Simulation summary

- alpha-V2O5 (Pmmn), (100) surface, 8.8 Å film: PET-OMAD-S (machine-learned potential) surface energy per unit area 0.69 J/m2
- CsFeGaF6 (P312, No. 149), (11-20) slab, 10.8 Å slab: r2SCAN+rVV10 conduction band minimum below the vacuum level 3.10 eV
- Cr4Ga (I4/m, No. 87), chromium-site vanadium, V doping level: 5%: DFT-PBEsol (remark: doubtful: the average over energy may be far from the value at the Fermi level itself, and can even change the other way) D(E) averaged from about 0.4 eV below to about 0.4 eV above E_F 0.718 states/eV per atom
- cubic perovskite strontium ferrate(IV): LDA+SOC D(E) averaged from about 0.4 eV below to about 0.4 eV above E_F 0.285 states/eV per atom, max. atomic spin moment m_s 2.629 μB, largest magnitude of the atomic orbital moment μ_L 0.022 μB; vs lab value: ordered moment = 2.96 μB (for Fe, at 2 K, by neutron diffraction, on a single crystal)
- ScIr6Si4 (P-6m2, No. 187), silicon-site bismuth (6-fold site), 1 out of 12: TM (remark: doubtful: it includes the strain energy of another functional's geometry) energy of substitution 3.97 eV
- V3Ru2Fe2 (R-3m, No. 166), (0001) slab, 11.8 Å slab: r2SCAN+rVV10 (remark: doubtful) D(E) averaged from about 0.2 eV below to about 0.2 eV above E_F 0.627 states/eV per atom, degree of spin polarisation around E_F -2.92 %, max. atomic spin moment m_s 2.858 μB
- NaBaZrNbO6 (F-43m), neutral O interstitial, 30-atom cell: DFT-r2SCAN net magnetic moment of the simulation cell (spin only) 2 μB, max. atomic spin moment m_s 1.223 μB
- Ag7Cu3 (Amm2, No. 38), (010) slab, 7.9 Å slab: r2SCAN+SOC (remark: doubtful: it includes the strain energy of another functional's geometry) surface energy per unit area 1.10 J/m2
- Mg5Rh4In (P4/mmm, No. 123), (110) slab, 8.8 Å slab: HISS D(E) averaged from about 0.2 eV below to about 0.2 eV above E_F 0.373 states/eV per atom
- BaPt2In (P63/mmc, No. 194), barium-site strontium, 1 out of 8: r2SCAN+SOC energy of substitution 0.08 eV
- Co3Si (I4/mmm), (100) surface, 3.5 Å film: BLYP (remark: doubtful: it includes the strain energy of another functional's geometry) surface energy per unit area 1.81 J/m2
- Zr4TaNbSi4 (P4/m, No. 83): DFT-r2SCAN density 7.054 g/cm3, ⟨d_NN⟩ 2.592 Å, length of lattice vector a 6.870 Å, lattice constant c 3.746 Å, Ta–neighbour distance averaged over the 4 closest atoms 2.712 Å, Nb–neighbour distance averaged over the 4 closest atoms 2.721 Å
- IrPd5 (P-6m2, No. 187), (11-20) slab, 4.1 Å slab: DFT-r2SCAN ⟨d_NN⟩ 2.598 Å, film thickness t from the outermost nuclear positions 2.732 Å, minimum atomic pair distance r_min 2.404 Å
- In8As3Sb5 (R3m, No. 160), neutral missing indium atom (site 6 of 8), pure-element reservoirs, 48-atom supercell: DFT-r2SCAN defect formation enthalpy ΔH_f 2.65 eV
- SrPd4Bi2 (P42/mnm), (001) surface, 10.9 Å film: DFT-r2SCAN ⟨d_NN⟩ 2.798 Å, film thickness t from the outermost nuclear positions 9.027 Å, minimum atomic pair distance r_min 2.650 Å
- PoHgSe2 (C2/m), sheet, 4 layers: HSE06+D3 conduction band minimum below the vacuum level 4.28 eV
- In4Ga2P3As3 (Pm, No. 6), gallium-site zinc (next to 1 As and 3 P), 1 out of 4: N12 energy of substitution 0.72 eV
- Pb2Cd5Te7 (P1, No. 1), neutral missing tellurium atom (site 1 of 7), pure-element reservoirs, 28-atom supercell: rev-vdW-DF2 (remark: doubtful: it includes the strain energy of another functional's geometry) defect formation enthalpy ΔH_f 1.79 eV
- Zr2PdAl2 (P4/mbm, No. 127): OFR2 D(E) averaged from about 0.2 eV below to about 0.2 eV above E_F 0.454 states/eV per atom
- RbK2P (Fm-3m, No. 225), (110) slab, 16.8 Å slab: DFT-HSE06 ionization potential 2.60 eV
- CaNiSiGe2 (I4mm, No. 107), (100) slab, 4.2 Å slab: vdW-DF-cx (remark: doubtful: it includes the strain energy of another functional's geometry) surface energy per unit area 1.09 J/m2
- WGeSi (Fmm2, No. 42): DFT-r2SCAN V/N 14.2 A^3/atom
- Mn2B (I4/mcm), (100) surface, 7.5 Å film: DFT-PBEsol (remark: doubtful) D(E) averaged from about 0.2 eV below to about 0.2 eV above E_F 0.811 states/eV per atom, degree of spin polarisation around E_F -5.53 %, max. atomic spin moment m_s 2.640 μB
- ScHfAg (Pnma, No. 62): r2SCAN+D3(BJ)-ATM V/N 20.6 A^3/atom
- CdPbO3 (R-3, No. 148), (10-11) slab, 9.3 Å slab: DFT-PBEsol surface energy per unit area 1.10 J/m2
- Hg3STe2 (C2, No. 5): DFT-PBEsol (remark: doubtful) average electronic part of the relative permittivity 14.44, long-wavelength refractive index n_∞ averaged over polarisation directions 3.800
- BaRh6Ge4 (P-6m2), neutral Ge interstitial, 33-atom cell, from the pure elements: DFT-HSE06 (remark: doubtful: it includes the strain energy of another functional's geometry) defect formation enthalpy ΔH_f 2.93 eV
- K4Ta3BiO12 (Im-3m, No. 229), neutral missing potassium atom, supercell of 40 atoms: DFT-r2SCAN mean outward displacement of first-shell atoms from the defect site 0.036 Å, maximum displacement of a host atom from its unrelaxed position 0.042 Å
- B4AlSbP2As2 (Imm2, No. 44): SCAN (remark: doubtful: it includes the strain energy of another functional's geometry) mixing energy relative to B4AlP3As2 and B4AlSb3As2 in the Imm2 structure 18.65 meV per atom
- Fe2Ni7 (P-31m, No. 162), nickel-site palladium (next to 6 Fe and 6 Ni), 1 out of 21: BEEF-vdW D(E) averaged from about 0.4 eV below to about 0.4 eV above E_F 1.086 states/eV per atom, degree of spin polarisation around E_F -64.23 %, net magnetic moment of the simulation cell (spin only) 29.04 μB, max. atomic spin moment m_s 2.700 μB
- Ca4Zn3Cu3Al2 (Pm, No. 6): DFT-PBEsol (remark: doubtful) mixing energy relative to Ca2Zn3Al and Ca2Cu3Al in the P63/mmc structure -1.090 meV per atom
- Li3MoO3F3 (R3, No. 146): DFT (LDA) calculated widest DOS gap near the Fermi level E_F 3.962 eV, calculated highest occupied to lowest unoccupied eigenvalue gap 3.962 eV